When GeTi2O6 (C222) (lattice fixed to that of GeHf2O6) is calculated with DFT-PBE, the direction-averaged hole mass mh (harmonic mean) is 2.586 m_0.
We ran Stillinger-Weber (force field) on HgZn2SeTe2 (P3m1) ((10-10)-plane biaxial strain: +3%) and found that its ΔE vs. the undeformed cell is 13.04 meV atom⁻¹ and its avg. in-plane stress (+ = tension) is 2.474 GPa.
When 2H-tungsten diselenide (P63/mmc) is calculated with GLLB-SC, the calculated bandgap energy is 1.35 eV. Measurements on it find a band gap of 1.25 eV (an indirect gap, at an unstated temperature).
We ran DFT-PBEsol on NaCl-type silver chloride and found that its electron effective mass m* is 0.25 m_0. When it is measured, the electron mass is 0.431 m_e (polaron mass, low temperature, cyclotron resonance).
When Pd5AuSn2 (Amm2) (under an applied pressure of 12 GPa) is calculated with WC+SOC, the D(E) averaged from about 0.2 eV below to about 0.2 eV above EF is 0.342 states/eV per atom.
When AlInO3 (R3c) is calculated with DFT (LDA), the cell length a is 5.100 Å, the length of lattice vector c is 13.19 Å, the crystal density is 6.365 g/cm^3 and the average distance from each atom to its closest neighbor is 1.916 Å.
When cristobalite-type aluminum phosphate (I-4) is calculated with DFT-PBEsol (remark: doubtful: it includes the strain energy of another functional's geometry), the formation energy from the elements is -2.70 eV per atom. When AlPO4 (phase not stated) is measured, the formation enthalpy is -1733.8 kJ/mol (single crystal, 298 K).
We ran DFT-PBEsol on ordered In0.25Al0.75N (Cm) (uniaxial [001] strain of +1%) and found that its electron effective mass m* is 0.24 m_0.
We ran HSE06@PBE on MgZn2O3 (Cm) and found that its calculated bandgap energy is 3.19 eV. Measurements on MgZn2O3 (alloy, P63mc) find a band gap of 3.99 eV (film, optical transmission).
We ran r²SCAN+D3(BJ) on ordered InTe0.125S0.125Se0.75 (Cm) ((100)-plane biaxial strain: -1.6%) and found that its longest center-to-vertex distance in the In coordination polyhedron is 2.786 Å.
We ran DFT-PBEsol on an atomically thin sheet of In3Se2S and found that its electron effective mass m* is 0.20 m_0.
When VTaSi2 (Pmmm) is calculated with DFT (r2SCAN), the average volume per atom is 14.2 Å³/atom.
We ran GFN1-xTB (tight binding) on ZrWSe5 (I4mm) (under an applied pressure of 6 GPa) and found that its average volume per atom is 24.9 Å³/atom.
We ran PET-OMat-S (machine-learned potential) on FeCo6Pt7 (P4/mmm) (under an applied pressure of 10 GPa) and found that its average volume per atom is 12.5 Å³/atom.
When ordered Cd0.375Mg0.625S (P3m1) is calculated with PET-MAD-S 1.6 (machine-learned potential), the shear modulus (VRH average) is 18.29 GPa, the Hill Young's modulus EH is 49.70 GPa, the elastic constant C11 is 84.04 GPa, the elastic constant C12 is 50.05 GPa, the elastic constant C13 is 40.82 GPa and the elastic constant C33 is 96.43 GPa.
We ran rigid-ion Morse (force field) on A-type gadolinium oxide ((0001)-plane biaxial strain: +0.5%) and found that its average volume per atom is 14.9 Å³/atom. Experiment gives unstrained Gd2O3 (Ia-3) a volume of 15.70 Å³/atom (diffraction).
We ran DFT (r2SCAN) on orthorhombic Li2NiO2 and found that its shear modulus (VRH average) is 58.00 GPa, its Hill Young's modulus EH is 147.8 GPa, its polycrystalline Poisson's ratio ν (Hill average) is 0.275, its longitudinal acoustic velocity (polycrystalline average) is 7.032 km s⁻¹ and its transverse sound velocity vt of the polycrystalline aggregate is 3.920 km s⁻¹.
We ran PBE+D3(BJ) on Hf4S7Se (P3m1) and found that its formation energy from the elements is -1.65 eV per atom.
When TaNbC (P-3m1) is calculated with PET-OMat-S (machine-learned potential), the bulk elastic modulus is 220 GPa.
We ran DFT-PBE on CdZn3O4 (Cm) (at 12 GPa) and found that its cell length a is 11.96 Å, its b lattice parameter is 3.267 Å, its length of lattice vector c is 5.643 Å, its crystal density is 6.264 g/cm^3 and its average distance from each atom to its closest neighbor is 1.973 Å.
We ran r²SCAN+D3(BJ) on ScCu2InO4 (P-3m1) and found that its formation energy from the elements is -1.96 eV per atom.
When fcc palladium is calculated with DFT (LDA), the bulk elastic modulus is 228 GPa. Experimentally, it has a bulk modulus of 189 GPa (fcc).
When CaScNH2 (P-6m2) is calculated with PBE+D3(BJ) (remark: doubtful), the electron effective mass m* is 2.39 m_0.
When In2GaAlO6 (Cm) (+6.75% shear strain between [001] and [010]) is calculated with DFT-PBEsol, the calculated bandgap energy is 1.77 eV.
We ran DFT-PBE on an atomically thin sheet of ordered Sn0.5Ge0.5Se (uniaxial strain of -1% parallel to the shortest primitive vector) and found that its ΔE vs. the undeformed cell is 0.325 meV atom⁻¹ and its uniaxial membrane stress (negative in compression) is -0.230 N/m.
When ordered Ge1.5Si1.5C (P3m1) is calculated with DFT-PBEsol, the cell length a is 3.351 Å, the length of lattice vector c is 12.40 Å, the crystal density is 4.491 g/cm^3 and the average distance from each atom to its closest neighbor is 2.091 Å.
When In7As2Sb5 (R3m) is calculated with PET-MAD-S 1.6 (machine-learned potential), the formation energy from the elements is -0.26 eV per atom.
We ran MACE-MPA-0 (machine-learned potential) on NdGdV2O6 (P4/mmm) and found that its bulk elastic modulus is 187 GPa.
We ran DFT-PBEsol on CdSb-type zinc monoantimonide (under an applied pressure of 4 GPa) and found that its longest center-to-vertex distance in the Sb coordination polyhedron is 2.804 Å and its volumetric change is -5.897 %.
When Ca2ZrTiO6 (Pmm2) is calculated with MACE-MPA-0+D3(BJ) (machine-learned potential), the lowest ω_opt(Γ) (< 0 if imaginary) is 83.99 1/cm.
We ran GFN1-xTB (tight binding) on TiVC2 (R-3m) (-2% biaxial strain in the (11-20) plane) and found that its ΔE vs. the undeformed cell is 9.891 meV atom⁻¹ and its avg. in-plane stress (+ = tension) is -8.911 GPa.
We ran DFT-PBE on purple plague (AuAl2) (Fm-3m) and found that its D(E) averaged from about 0.2 eV below to about 0.2 eV above EF is 0.306 states/eV per atom, its mean magnitude of the group velocity on the Fermi surface is 10.96 10⁵ m/s, its direction-averaged ωp is 7.564 eV and its orientationally averaged ρλ figure of merit is 10.31 10⁻¹⁶ Ω m².